Calculated properties

- (0001)-oriented CaNi<sub>9</sub>Al<sub>10</sub> surface (P3m1, no. 156), no spin: r2SCAN γ<sub>surf</sub> 1.0 J m-2
- Ti2AlB6 (P6/mmm), (11-21) surface, slab: large: BEEF-vdW, on RPBE's structures BEEF-vdW chlorine adsorption energy E<sub>ads</sub> -1.67 eV, OH adsorption energy (BEEF-vdW) -1.38 eV, BEEF-vdW adsorption energy of Cl relative to that of OH -0.28 eV
- BaNbW2N6 (P63/mcm): r2SCAN formation enthalpy -0.4 eV atom⁻¹
- Sr<sub>4</sub>HfO<sub>6</sub> (R-3c, no. 167): r2SCAN compression modulus 97 GPa
- AgAlP2S6 (P-31c): r²SCAN+rVV10 volume per atom 20 Å³/atom
- NaTa<sub>7</sub>Sn<sub>2</sub>C<sub>6</sub> (R3m, no. 160): r2SCAN formation enthalpy -0.6 eV atom⁻¹
- (131)-oriented MgPt<sub>3</sub>In<sub>5</sub>Te surface (Fmm2, no. 42): PBEsol γ<sub>surf</sub> 0.8 J m-2
- Zn<sub>2</sub>GaPN<sub>4</sub> (Pc, no. 7): a search for surface states (r²SCAN) calculated total in-gap energy width of surface states 0.69 eV, calculated extension of filled surface states into the gap from the valence band edge 0.37 eV, calculated extent of unoccupied surface states into the band gap 0.32 eV
- lead(II) bromide (P-3m1, no. 164): HSE06 calculated min. direct gap 3.37 eV, calculated electronic band gap E<sub>g</sub> with SOC included 2.70 eV [experiment: PbBr2 (Pnma): optical gap = 3.93 eV (8 K, two-photon excitation spectroscopy), optical gap = 3.97 eV (8 K, polarized reflectance)]
- MgTi<sub>36</sub>Si<sub>17</sub>N<sub>18</sub> (P-6m2, no. 187): r2SCAN formation enthalpy -1.3 eV atom⁻¹
- Ni(N2)(NO3)2 (Pc), (210) surface: r²SCAN+U+rVV10 (remark: perhaps lowered by a distortion) γ<sub>surf</sub> 0.3 J m-2
- ordered Cs<sub>0.5</sub>Na<sub>0.5</sub>Si (I4<sub>1</sub>/acd, no. 142): r²SCAN+rVV10 formation enthalpy -0.1 eV atom⁻¹